Task: estimate the PW91 result for cubic BaFeO3 (Pm-3m).
Answer: net magnetic moment μ 0.70 μ_B/atom
As measured, it has a saturation moment per atom of 0.7 μB (cubic perovskite, powder, in a saturating field, magnetisation).

Q: What does MACE-MPA-0 (machine-learned potential) give for ZrMoN$_2$ (#166)?
A: The Voigt–Reuss–Hill shear modulus is 69.47 GPa, the Hill-averaged Young's modulus is 189.0 GPa, the elastic stiffness constant C$_{11}$ is 322.7 GPa, the elastic stiffness constant C$_{12}$ is 179.5 GPa, the elastic stiffness constant C$_{13}$ is 188.1 GPa and the elastic stiffness constant C$_{33}$ is 272.7 GPa.

Task: estimate the DFT (PBE) result for Cd3P2 (Ia-3).
Answer: formation energy per atom -0.07 eV per atom
Measurements on Cd3P2 (P42/nmc) find a formation enthalpy of -27.4 kcal/mol, or -0.238 eV/atom (298 K).

Q: What does MACE-MPA-0 (machine-learned potential) give for Al$_3$B$_2$P$_2$As$_3$ (#160) (under biaxial strain of -2% in the (11$\bar{2}$0) plane)?
A: The V/N is 18.3 Å3/atom.

Q: What does DFT-LDA give for Hf$_4$C$_3$N (#221)?
A: The V/N is 11.8 Å3/atom.

Q: What does PBE+D3(BJ) give for CrI$_2$ (#4) (ε_[100] = -2%, uniaxial)?
A: The V/N is 31.1 Å3/atom.
Measurements on unstrained CrI2 (Cmc21) find a volume of 33.43 Å³/atom (diffraction).

Q: What does DFT (PBE) give for HfSnO$_4$ (#123)?
A: The V/N is 11.2 Å3/atom.

Q: What does revPBE give for HfWTe$_8$ (#89)?
A: The density of states within about 0.2 eV of the Fermi energy is 0.273 states/eV per atom.

Task: estimate the DFT-LDA result for LaInO$_3$ (#167) (ε_[0001] = +2%, uniaxial).
Answer: calculated VBM–CBM gap 2.91 eV

Task: estimate the rev-vdW-DF2 result for CdI2-type PtSe$_2$ (-3% biaxial (0001) strain at constant perpendicular cell length).
Answer: density of states within about 0.2 eV of the Fermi energy 0.234 states/eV per atom, mean carrier speed at the Fermi energy 4.333 10⁵ m/s, strain energy per atom 28.75 meV per atom and mean in-plane normal stress in the tension-positive convention -7.782 GPa

Task: estimate the DFT (PBEsol) result for HfVTi$_2$O$_8$ (#25).
Answer: largest on-site spin moment 0.799 Bohr magnetons

Task: estimate the GFN1-xTB (tight binding) result for rutile TiO$_2$ (#136) (under biaxial strain of +1.5% in the (001) plane).
Answer: strain energy per atom 2.889 meV per atom and mean in-plane normal stress in the tension-positive convention 3.231 GPa